{"compound": "Ga3PtSc4", "space_group": "Pmm2", "system": "(110) surface plane", "method": "r²SCAN", "surface energy [J/m^2]": 1.30}
{"compound": "K2Ag2In", "space_group": "Immm", "method": "r²SCAN", "ρ_calc [g/cm^3]": 4.36, "energy relative to the most stable decomposition products [meV/atom]": 53, "cohesive energy (E_coh) [eV atom⁻¹]": 2.01, "N(E_F) [per eV per atom]": 0.48}
{"compound": "α-Bi2O3", "space_group": "P21/c", "method": "a fit to the RPA's screening (on r2SCAN's bands)", "screening parameter μ [Å⁻¹]": 1.30}
{"compound": "P6Rh7Sr2", "space_group": "P-421m", "system": "(310) surface plane", "method": "r²SCAN", "work function φ [eV]": 4.26}
{"compound": "Ca2HgP3Pt7", "space_group": "I-4m2", "method": "r²SCAN", "shear modulus μ [GPa]": 47, "Young's modulus E [GPa]": 128}
{"compound": "C2Hf3O", "space_group": "C2/m", "method": "r²SCAN", "√⟨v_F²⟩ [10⁵ m/s]": 6.27, "Drude plasma frequency for E ∥ a [eV]": 3.89, "unscreened plasma frequency along b [eV]": 5.60, "plasma energy along the c direction [eV]": 3.90}
{"compound": "Lu2S3", "space_group": "R-3c", "method": "strained cells' stresses (r2SCAN)", "longitudinal elastic constant supplied to AMSET [GPa]": 128}
{"compound": "Th2Tl", "space_group": "I4/mcm", "method": "r²SCAN", "magnetic moment [μ_B/atom]": 0.00}
{"compound": "GeLaSe3", "space_group": "P21/c", "method": "HSE06", "calculated minimum direct band gap [eV]": 2.51}
{"compound": "As3SbSi2Zn2", "space_group": "C2", "method": "r²SCAN", "lattice thermal conductivity along the most conductive direction at 300 K (BTE, r2SCAN) [W m-1 K-1]": 17.44}
{"compound": "SSe3Sr4", "space_group": "Pm-3m", "system": "temperature: 300, grain: 20", "method": "r2SCAN+rVV10", "κ_L along c at 300 K (r2SCAN-BTE) [W m-1 K-1]": 9.89}
{"compound": "InS3Sc", "space_group": "Cmc21", "method": "r2SCAN's bands fitted to HSE06's (with spin-orbit coupling)", "band gap used in the calculation (HSE06 with spin-orbit coupling) [eV]": 2.60}
{"compound": "La2Sn2O7", "space_group": "P21/c", "system": "gap: HSE06, wavelength: 589, thickness: 500", "method": "r2SCAN with independent particles and HSE06's gap", "spread in the absorption edge across light polarizations [eV]": 0.56, "α(589 nm) [per μm]": 0.00, "theoretical maximum solar cell efficiency for a film 500 nm thick [%]": 0.4, "electronic contribution to the relative permittivity at the independent-particle level": 3.82, "Abbe number V_d": 31.4}
{"compound": "Cs2Pd3S4", "space_group": "Fmmm", "method": "HSE06", "V/N [Å^3/atom]": 27.6, "lab value": "Cs2Pd3S4 (C2/m): volume 25.94 Å³/atom (diffraction)"}
{"compound": "CdBeS2", "space_group": "Pna21", "method": "r2SCAN+rVV10", "V/N [Å^3/atom]": 18.9}
{"compound": "HfTaC", "space_group": "Pnma", "method": "r²SCAN", "shear modulus μ [GPa]": 133, "Young's modulus E [GPa]": 330}